Simulation summary

With r2SCAN, we obtain for SrSc4Ni5 (P4/mmm) an electronic density of states near the Fermi level (within about 0.2 eV) of 0.614 states/eV per atom.

Calculations on a (11-20) slab of copper gallium ditelluride (CuGaTe2) (P3m1) (8.5 Å film) with r2SCAN yield a specific surface energy of 0.25 J m-2.

With WC, we obtain for orthorhombic perovskite sodium iron trifluoride an electronic density of states near the Fermi level (within about 0.4 eV) of 0.615 states/eV per atom, a spin polarisation in the vicinity of the Fermi level of -100 % and a largest atomic spin magnetic moment of 3.666 Bohr magnetons. In the lab, NaFeF3 (Pnma) shows an ordered moment of 4.25 μB (for Fe, at 2 K, by neutron diffraction, on a powder).

Calculations on K2MnGeF6 (10-10) (R-3) (3.5 Å film) with PBEsol+U (remark: doubtful: it includes the strain energy of another functional's geometry) yield a specific surface energy of 0.33 J m-2.

Calculations on a neutral Sb vacancy in Mg2ScSbO6 (R3) (40-atom cell) with r2SCAN yield a total spin magnetic moment of the cell of 5 Bohr magnetons and a largest atomic spin magnetic moment of 0.747 Bohr magnetons.

With r²SCAN+D3(BJ)-ATM, we obtain for a two-dimensional (2D) nanosheet of ZrSnS3Se (Pmn21) (1 layer) a cleavage energy E_cl of 0.23 J m-2.

Calculations on Ir3Co4 (R-3m) with SevenNet-l3i5 (machine-learned potential) yield a minimum optical phonon frequency ω_min at the Γ point (imaginary modes negative) of 46.30 cm-1.

Calculations on Ir3Co (11-20) (P-6m2) (6.7 Å film) with PBEsol yield a net spin moment of 0.50 μB per atom.

With r2SCAN, we obtain for a neutral Al vacancy in CaMgAl4 (F-43m) (48-atom cell, from the pure elements) (remark: doubtful) a formation energy E_f of 0.85 eV.

With OFR2, we obtain for a neutral Fe-on-Ga antisite (Fe(Ga)) in Fe2NiGa inverse Heusler alloy (32-atom cell) an electronic density of states near the Fermi level (within about 0.4 eV) of 0.561 states/eV per atom, a spin polarisation in the vicinity of the Fermi level of -20.62 %, a total spin magnetic moment of the cell of 43.65 Bohr magnetons and a largest atomic spin magnetic moment of 2.760 Bohr magnetons.

With PBEsol+DMFT, we obtain for WVS4 (P-3m1) a largest persistent d-electron local moment in the paramagnet of 0.476 Bohr magnetons and a largest equal-time local magnetic moment of any d shell of 1.810 Bohr magnetons.

Calculations on ScFe6Ge4 (R-3m) with r2SCAN (remark: not the ground state) yield a ΔE_f of -0.23 eV atom⁻¹.